Calculated properties

When orthorhombic Ti3GaC (Cmmm) is calculated with r²SCAN, the lattice parameter a is 5.797 Å, the unit-cell parameter b is 12.08 Å and the unit-cell parameter c is 4.099 Å.
We ran GGA-PBEsol on Ni_Co (8-fold site) in tetragonal FeCo3Al2 (P4/mmm) (1 in 12) and found that its lattice parameter a is 2.831 Å, its unit-cell parameter c is 8.437 Å, its avg. dopant–NN distance (8 neighbors) is 2.467 Å and its ΔV/V (per-atom volumes) is 0.420 %.
When In substituting for Sb in Cu3SbSe4 (I-42m) (1 in 4) is calculated with r²SCAN, the lattice parameter a is 5.647 Å, the unit-cell parameter c is 11.29 Å, the avg. dopant–NN distance (4 neighbors) is 2.594 Å and the ΔV/V (per-atom volumes) is -0.598 %.
When Zn substituting for In (site 2 of 3) in Ca2AgIn8 (P4/mmm) (1 in 32) is calculated with r²SCAN, the lattice parameter a is 4.796 Å, the unit-cell parameter c is 11.99 Å, the avg. dopant–NN distance (12 neighbors) is 3.237 Å and the ΔV/V (per-atom volumes) is -0.974 %.
We ran HSE on monoclinic CaZnTeO5 (C2/c) and found that its lattice parameter a is 6.803 Å, its unit-cell parameter b is 9.203 Å, its unit-cell parameter c is 7.454 Å, its crystal density is 4.950 g cm⁻³, its mean NN distance is 1.968 Å and its β angle of the conventional unit cell is 115.8 degrees.
When Y_Ca (8-fold site) in rhombohedral Ca4IrO6 (R-3c) (1 in 16) is calculated with r²SCAN, the lattice parameter a is 9.328 Å, the unit-cell parameter c is 11.14 Å, the avg. dopant–NN distance (8 neighbors) is 2.446 Å and the ΔV/V (per-atom volumes) is -0.198 %.
When Ta_Zr in tetragonal Zr4PtSi (P4/mcc) (6.25% Ta) is calculated with r²SCAN, the lattice parameter a is 6.611 Å, the unit-cell parameter c is 5.409 Å, the avg. dopant–NN distance (15 neighbors) is 3.202 Å and the ΔV/V (per-atom volumes) is -1.126 %.
We ran r²SCAN on trigonal In2Au2Sn (P-3m1) and found that its lattice parameter a is 4.567 Å, its unit-cell parameter c is 6.584 Å, its crystal density is 10.37 g cm⁻³, its mean NN distance is 2.821 Å and its smallest interatomic separation is 2.779 Å.
When GeSiC2 (R3m) is calculated with r²SCAN+D3(BJ), the lattice parameter a is 3.143 Å and the unit-cell parameter c is 16.12 Å.
When Ni_Co (site 1 of 3) in rhombohedral Co6Pd (R-3m) (16.7% Ni) is calculated with r²SCAN, the lattice parameter a is 2.538 Å, the unit-cell parameter c is 43.16 Å, the avg. dopant–NN distance (12 neighbors) is 2.507 Å and the ΔV/V (per-atom volumes) is -0.550 %.
When rhombohedral In3Te4 (R-3m) is calculated with r²SCAN+rVV10, the lattice parameter a is 4.271 Å and the unit-cell parameter c is 41.21 Å. In the lab, it shows a = 4.27, c = 40.9 Å (hR7).
We ran r²SCAN on rhombohedral CuFeSb (R3m) and found that its lattice parameter a is 4.139 Å, its unit-cell parameter c is 20.23 Å, its crystal density is 8.006 g cm⁻³, its mean NN distance is 2.559 Å and its smallest interatomic separation is 2.484 Å.
When high-pressure clinoenstatite (magnesium metasilicate) is calculated with r²SCAN, the lattice parameter a is 9.390 Å, the unit-cell parameter b is 8.818 Å and the unit-cell parameter c is 4.994 Å.
We ran r²SCAN on monoclinic NaGaAs (C2/m) and found that its lattice parameter a is 9.752 Å, its unit-cell parameter b is 4.005 Å and its unit-cell parameter c is 7.217 Å.
We ran r²SCAN on Pd substituting for Nb in NbS (P3m1) (1 in 18) and found that its lattice parameter a is 3.311 Å, its unit-cell parameter c is 3.319 Å, its avg. dopant–NN distance (6 neighbors) is 2.579 Å and its ΔV/V (per-atom volumes) is 0.801 %.
We ran r²SCAN on monoclinic RbNaCuP (P21/m) and found that its lattice parameter a is 6.236 Å, its unit-cell parameter b is 5.265 Å and its unit-cell parameter c is 6.434 Å.
We ran r²SCAN on tetragonal BaFe2Se4 (I4/m) (remark: not the ground state; doubtful) and found that its lattice parameter a is 7.890 Å, its unit-cell parameter c is 5.242 Å, its crystal density is 5.749 g cm⁻³, its mean NN distance is 2.408 Å and its average distance from Ba to its 12 nearest neighbors is 3.573 Å. Measurements on it find a = 8.015, c = 5.494 Å (295 K, powder X-ray diffraction).
We ran r²SCAN on Rh3Ge2 (P-3m1) and found that its lattice parameter a is 4.072 Å and its unit-cell parameter c is 5.217 Å.
When Re_Ga (site 1 of 2) in 3R-gallium(II) selenide (1 in 14) is calculated with r²SCAN+D3(BJ), the lattice parameter a is 3.760 Å, the unit-cell parameter c is 23.95 Å, the avg. dopant–NN distance (4 neighbors) is 2.400 Å and the ΔV/V (per-atom volumes) is -0.382 %.
When Co2PtPd (P4/nmm) is calculated with GGA-PBEsol, the lattice parameter a is 2.656 Å, the unit-cell parameter c is 14.49 Å, the crystal density is 13.62 g cm⁻³, the mean NN distance is 2.549 Å and the smallest interatomic separation is 2.411 Å.
We ran r²SCAN on CuNi2TeO6 (R3) (remark: doubtful) and found that its lattice parameter a is 5.105 Å and its unit-cell parameter c is 13.88 Å.
When hexagonal LaRh3Ga2 (P6/mmm) is calculated with r²SCAN, the lattice parameter a is 5.641 Å and the unit-cell parameter c is 3.807 Å.
When Mn_Co (next to 8 Al) in orthorhombic Co4Al3Ge (Pmmm) (1 in 16) is calculated with r²SCAN, the lattice parameter a is 2.872 Å, the unit-cell parameter b is 4.024 Å, the unit-cell parameter c is 8.039 Å, the avg. dopant–NN distance (8 neighbors) is 2.535 Å and the ΔV/V (per-atom volumes) is 1.492 %.
We ran r²SCAN on orthorhombic ZnY2GeN4 (Fmm2) and found that its lattice parameter a is 7.042 Å, its unit-cell parameter b is 7.044 Å, its unit-cell parameter c is 9.520 Å, its crystal density is 5.230 g cm⁻³, its mean NN distance is 2.015 Å and its average distance from Y to its 4 nearest neighbors is 2.228 Å.
We ran r²SCAN on Na_Li in cubic Li2MgIn (Fm-3m) (1 in 16) and found that its lattice parameter a is 6.733 Å, its avg. dopant–NN distance (8 neighbors) is 3.028 Å and its ΔV/V (per-atom volumes) is 2.683 %.
When Zn_Mg (site 5 of 5) in monoclinic Mg5In (C2) (1 in 50) is calculated with r²SCAN, the lattice parameter a is 3.231 Å, the unit-cell parameter b is 16.34 Å, the unit-cell parameter c is 5.099 Å, the avg. dopant–NN distance (12 neighbors) is 3.120 Å and the ΔV/V (per-atom volumes) is -0.654 %.
When Ca2SnS4 (Pbam) is calculated with r²SCAN, the lattice parameter a is 7.079 Å, the unit-cell parameter b is 11.45 Å and the unit-cell parameter c is 3.947 Å.
When F_N in tetragonal manganese(II) nitride (I4/mmm) (1 in 16) is calculated with GGA-PBEsol, the lattice parameter a is 2.831 Å, the unit-cell parameter c is 11.60 Å, the avg. dopant–NN distance (6 neighbors) is 2.151 Å and the ΔV/V (per-atom volumes) is 1.353 %.
We ran r²SCAN on Al_Zn in hexagonal La6ZnBi2 (P-62m) (25% Al) and found that its lattice parameter a is 8.779 Å, its unit-cell parameter c is 4.502 Å, its avg. dopant–NN distance (6 neighbors) is 3.281 Å and its ΔV/V (per-atom volumes) is 0.554 %.
When rhombohedral InGaAs2 (R-3m) is calculated with r²SCAN, the lattice parameter a is 3.885 Å, the unit-cell parameter c is 19.19 Å, the crystal density is 6.642 g cm⁻³, the mean NN distance is 2.717 Å and the smallest interatomic separation is 2.677 Å.
When Nb substituting for W (next to 3 S and 3 Te) in Ta2W2S7Te (P3m1) (1 in 8) is calculated with r²SCAN+D3(BJ), the lattice parameter a is 3.300 Å, the unit-cell parameter c is 25.01 Å, the avg. dopant–NN distance (6 neighbors) is 2.589 Å and the ΔV/V (per-atom volumes) is 0.580 %.
When FeCu2In4 (Fmmm) is calculated with r²SCAN, the lattice parameter a is 6.368 Å, the unit-cell parameter b is 6.303 Å, the unit-cell parameter c is 12.83 Å, the crystal density is 8.282 g cm⁻³, the mean NN distance is 2.731 Å and the average distance from In to its 11 nearest neighbors is 2.942 Å.